First-principles data

wurtzite MgO (space group P63mc), +2% biaxial strain in the (10-10) plane by DFT-PBE -> c 5.215 Å, ρ_calc 2.700 g cm⁻³, nearest-neighbor distance averaged over all atoms 1.997 Å, smallest first-neighbour distance of oxygen 1.997 Å, d_max from O to its first coordination shell 2.018 Å, out-of-plane strain normal to (10-10) -1.875 % [observed: unstrained MgO (magnesia, Fm-3m): density = 3.58 g/cm³]
monoclinic CSi2N4 (space group P21/m) by HSE06@PBE -> computed smallest direct gap 3.960 eV
α-Fe by rSCAN -> computed Eg 0.00 eV [observed: band gap = 0 eV (a metal, no gap)]
monoclinic SnPbSSe (space group Pm), uniaxial strain ε = -0.75% along [010] by rev-vdW-DF2 -> mean atomic volume 26.8 Å3/atom
tetragonal strontium calcium titanium oxide SrCaTi2O6 (space group I-42m), uniaxial strain ε = -0.5% along [110] by CHGNet 0.3.0 (machine-learned potential) -> mean atomic volume 11.9 Å3/atom
orthorhombic ordered Ta0.5Nb0.5N (space group Pmm2), pressure: 3 GPa by DFT-PBEsol -> DOS near EF (about ±0.2 eV) 0.067 states/eV per atom
tetragonal ordered Mo0.5W0.5O3 (space group P4mm), -3.6% [110] uniaxial strain, lateral dimensions fixed by DFT-PBE -> smallest first-neighbour distance of oxygen 1.710 Å
tetragonal lead zirconium titanium oxide Pb2ZrTiO6 (space group P4/mmm), pressure: 1.5 GPa by DFT-PBEsol -> mean atomic volume 13.1 Å3/atom
rhombohedral lutetium gallium aluminum oxide LuGa2AlO6 (space group R3) by MACE-MPA-0 (machine-learned potential) -> bulk modulus B0 178 GPa
Ni2InSb (space group Immm) by DFT-PBE -> formation energy per atom 0.05 eV per atom
rhombohedral ordered Ga0.5Al0.5 (space group R-3m), -3% (0001) biaxial strain by PET-OMAD-S (machine-learned potential) -> mean atomic volume 16.3 Å3/atom
rhombohedral scandium indium gallium oxide ScIn2GaO6 (space group R3), -2.4% [11-20] uniaxial strain, lateral dimensions fixed by RPBE -> computed Eg 2.96 eV
tetragonal ordered Hf0.25Zr0.75S2 (space group I-42m) by DFT-r2SCAN -> formation energy per atom -1.59 eV per atom
vanadium telluride VTe2, ultrathin sheet, with the lattice vectors of WTe2 by revPBE -> computed Eg 0.17 eV
orthorhombic NaLiSb2Se4 (space group Pmm2) by DFT-HSE06 -> computed Eg 0.47 eV
hexagonal ScAl2B3N6 (space group P-6m2), with the lattice vectors of GaAl2B3N6 by DFT-HSE06 -> computed Eg 0.00 eV
rhombohedral tantalum vanadium molybdenum selenide TaV2MoSe6 (space group R3), +1.5% (0001) biaxial strain by SevenNet-0 (machine-learned potential) -> mean atomic volume 20.6 Å3/atom
rhombohedral ordered Si0.5Ge0.5 (space group R-3m), -2% (0001) biaxial strain by DFT-PBE (remark: without LO-TO splitting) -> highest phonon wavenumber at q = 0 (without LO–TO splitting) 491 1/cm [observed: Si0.5Ge0.5 (diamond-type random alloy, Fd-3m): highest zone-centre phonon = 490 cm⁻¹ (film, 300 K, Raman scattering)]
tetragonal MgIn3 intermetallic (space group P4/mmm), Cmmm starting structure by DFT (LDA) -> ΘD (elastic) 156.9 K
rhombohedral Ti2CO (space group R-3m) by DFT-PBE -> formation energy per atom -1.80 eV per atom
trigonal NbSiC2 (space group P3m1) by PW91 -> mean atomic volume 12.4 Å3/atom
orthorhombic indium manganese oxide InMnO3 (space group Pnma) by DFT-HSE06 -> magnetic moment 0.80 μB per atom
rhombohedral ordered SnS0.5Se0.5 (space group R-3m), 50% unlike-species pairs, R-3m ordering by DFT-PBEsol -> mean atomic volume 25.0 Å3/atom
trigonal Mg3H4O5 (space group P-3m1), uniaxial strain ε = +1% along [1-100] by PBEsol+D3 -> electron effective mass m* 0.42 m_0
rhombohedral cadmium tin sulfide CdSnS2 (space group R3m), +1.5% [1-100] uniaxial strain, lateral dimensions fixed by PBE+D3(BJ) (remark: doubtful) -> average electronic part of the relative permittivity 8.974, directionally averaged long-wavelength refractive index 2.996
cubic Sr2TiGeO6 (space group Fm-3m) by DFT-PBEsol -> mean atomic volume 11.4 Å3/atom
10H-ZnS (space group P63mc), -1.5% [11-20] uniaxial strain, lateral dimensions fixed by PBE0@PBE -> computed smallest direct gap 4.104 eV [observed: unstrained ZnS (zinc blende, F-43m): band gap = 3.68 eV (direct, bulk)]
hexagonal Ag6CSe (space group P-6m2) by DFT-PBEsol -> DOS near EF (about ±0.2 eV) 0.284 states/eV per atom
trigonal PdNi intermetallic (space group P-3m1) by DFT (LDA) -> DOS near EF (about ±0.2 eV) 1.991 states/eV per atom, Fermi velocity averaged over the Fermi surface 2.040 10⁵ m/s, electron spin polarization in an energy window around EF -72.32 %, largest on-site spin moment 0.791 μ_B
tetragonal OsAl2 intermetallic (space group I4/mmm), +0.8% (001) biaxial strain by DFT-r2SCAN (remark: without LO-TO splitting) -> highest phonon wavenumber at q = 0 (without LO–TO splitting) 471 1/cm
triclinic tungsten zirconium sulfide WZrS4 (space group P1) by MS2 (remark: doubtful: it includes the strain energy of another functional's geometry) -> energy relative to the I-4 ordering -73.13 meV per atom
orthorhombic lutetium cobalt silicide Lu2Co3Si5 (space group Ibam) by DFT-r2SCAN -> mean atomic volume 14.1 Å3/atom